compound & space group & functional & remark & formation energy [eV per atom] & observed \\
\hline
α-Ag$_3$VO$_4$ & - & DFT-PBEsol & - & -1.11 & - \\
chalcopyrite CuAlSe2 & I-42d & BLYP & - & -0.76 & - \\
monoclinic CuF$_2$ & - & PBE0 & - & -1.87 & formation enthalpy -542.7 kJ/mol (298 K) \\
TlAgSe$_2$ & P-31m & r²SCAN0 & it relaxed far from the starting structure & 0.08 & - \\
Na$_2$CdGe$_2$S$_6$ & Cc & r²SCANh & - & -0.84 & - \\
wurtzite InN & P6$_3$mc & r²SCAN0 & - & -0.10 & formation enthalpy -4.2 kcal/mol, or -0.0911 eV/atom (298 K) \\
Tl2S & R3 & rev-vdW-DF2 & - & -0.36 & Tl2S (anti-CdI2 type): formation enthalpy -97 kJ/mol \\
Sr$_3$Cu$_2$Sc$_2$O$_5$S$_2$ & I4/mmm & DFT-r2SCAN & - & -2.66 & - \\
orthorhombic Cr$_7$C$_3$ & - & HSEsol & - & 0.23 & formation enthalpy -149.2 kJ/mol (298 K, adiabatic oxygen combustion calorimetry) \\
Li$_2$WO$_4$ & R-3 & vdW-DF3-opt2 & - & -2.41 & formation enthalpy -1603 kJ/mol \\
L12 ScPt3 & Pm-3m & PET-MAD (a learned potential that was trained on r²SCAN), at its own relaxed structure and not DFT's & - & -1.12 & formation enthalpy -380 kJ/mol \\
Ba2YCu3O7 & Pmmm & MS2 & - & -1.93 & formation enthalpy -2660 kJ/mol (solution calorimetry) \\